Computed values

Formula, Space group, Case, Theory, Result, experiment
trigonal MgMn5S3Se3, P3m1, (10-10) in-plane biaxial strain of -3%, PBE, lattice parameter c 19.34 angstrom; mass density 3.692 g cm⁻³; nearest-neighbor distance averaged over all atoms 2.460 angstrom; smallest first-neighbour distance of manganese 2.390 angstrom; distance from manganese to the furthest atom in its first coordination sphere 2.566 angstrom; strain along the (10-10) plane normal 3.497 %, -
rhombohedral MgZnO2, R-3m, (0001) in-plane biaxial strain of +2%, GW (G0W0@PBE), calculated minimum vertical band gap 4.201 eV, "MgZnO2 (alloy, P63mc): band gap = 4.5 eV (film)"